DFT-PBEsol predicts that hcp elemental lithium [P63/mmc, no. 194] (uniaxial [0001] strain of -3%) has an average DOS within approximately ±0.2 eV of the Fermi level of 0.485 states/eV per atom, a mean carrier speed at the Fermi energy of 7.599 10⁵ m/s, a Drude plasma energy ħω_p averaged over directions of 6.500 eV, an intraband plasma energy for polarisation parallel to the basal plane of 6.373 eV, a Drude plasma frequency for light polarized along c of 6.746 eV and a direction-averaged resistivity scaling figure of merit (ρ0λ) of 9.661 10⁻¹⁶ Ω m². Experimentally, unstrained Li (Im-3m) has a plasma energy of 6.4 eV (Drude fit to optical data) and a plasma energy of 6.4 eV (by fitting optical data).

rVV10 gives TaNbSi [P3m1, no. 156] an average DOS within approximately ±0.2 eV of the Fermi level of 0.495 states/eV per atom and a mean carrier speed at the Fermi energy of 4.923 10⁵ m/s.

DFT (LDA) gives VWN [P4/nmm] an average DOS within approximately ±0.2 eV of the Fermi level of 0.439 states/eV per atom.

DFT-PBEsol gives WRu2 [I4/mmm, no. 139] an average DOS within approximately ±0.2 eV of the Fermi level of 1.210 states/eV per atom, a mean carrier speed at the Fermi energy of 4.310 10⁵ m/s, a Drude plasma energy ħω_p averaged over directions of 7.580 eV, an intraband plasma energy for polarisation parallel to the basal plane of 8.017 eV, a Drude plasma frequency for light polarized along c of 6.618 eV and a direction-averaged resistivity scaling figure of merit (ρ0λ) of 4.784 10⁻¹⁶ Ω m².

DFT-PBEsol gives Ag [Fm-3m] (at 20 GPa) an average DOS within approximately ±0.2 eV of the Fermi level of 0.242 states/eV per atom, a mean carrier speed at the Fermi energy of 14.77 10⁵ m/s, a Drude plasma energy ħω_p averaged over directions of 9.697 eV and a direction-averaged resistivity scaling figure of merit (ρ0λ) of 7.783 10⁻¹⁶ Ω m². Measurements on Ag (Fm-3m) at ambient pressure find a plasma energy of 9 eV (approximate, Drude plasma energy).

PBE+SOC gives TiGeSb [P4/nmm, no. 129] an average DOS within approximately ±0.2 eV of the Fermi level of 0.434 states/eV per atom.

DFT (LDA) predicts that Ti2AlN [P63/mmc] (+0.5% biaxial strain in the (0001) plane) has an average DOS within approximately ±0.2 eV of the Fermi level of 0.468 states/eV per atom.

DFT-PBE gives ReC2 [P63/mmc, no. 194] (at the lattice parameters of ReB2) an average DOS within approximately ±0.2 eV of the Fermi level of 0.562 states/eV per atom.